Simulation summary

Q: What does MS-PBEl give for YTlSnI6 (P312)?
A: The computed smallest direct gap is 3.043 eV.

Q: What does PET-OMat-S+D3(BJ) (machine-learned potential) give for Lu2S2BrI (#25)?
A: The bulk modulus is 29 GPa.

Q: What does r²SCAN give for MgGa2GeO6 (#146) (on the lattice of MgGa2SnO6)?
A: The lowest optical phonon at the zone centre (negative if imaginary) is 146.4 cm⁻¹, the mean electronic relative permittivity is 3.924, the long-wavelength refractive index (mean over directions) is 1.981 and the birefringence (extraordinary less ordinary index) is -0.032.

Task: estimate the AM05 result for Al6AsN5 (P31m) (remark: doubtful: it includes the strain energy of another functional's geometry).
Answer: energy of formation -1.16 eV/atom

Task: estimate the GGA-PBEsol result for Fe2Co2PtNi (#123).
Answer: lowest optical phonon at the zone centre (negative if imaginary) 106.5 cm⁻¹

Task: estimate the PET-OMAD-S (machine-learned potential) result for Sr2Al2Si2PN5 (#1).
Answer: highest zone-centre vibration of the computed cell 948.8 cm⁻¹ and energy of mixing from SrAlSiN3 and SrAlSiP3 in the P21 structure 96.79 meV/atom

Task: estimate the r²SCAN+D3(BJ) result for Sb4O2S2TeSe (#8) (-2% uniaxial strain along [010]).
Answer: energy relative to the unstrained cell 2.883 meV/atom and uniaxial stress, positive in tension -1.901 GPa

Task: estimate the LDA result for titanium orthosilicate (#216).
Answer: mean electron mass 3.28 m_e

Task: estimate the PET-OMAD-S (machine-learned potential) result for Ca3Pd2 (#71).
Answer: volume 24.6 Å³/atom

Q: What does GGA-PBEsol give for K2SrSnTe4 (#121) (+1.5% uniaxial strain along [100], other dimensions held)?
A: The lowest optical phonon at the zone centre (negative if imaginary) is 46.77 cm⁻¹.

Task: estimate the SCAN result for Rb2InSbTe4 (#10) (on the lattice of Rb2YSbTe4).
Answer: computed band gap 0.55 eV

In experiments on YTaO4 (P2/c), the volume is 12.22 Å³/atom (diffraction).
Q: What does HSE06 give for yttrium tantalate (#36)?
A: The volume is 13.2 Å³/atom.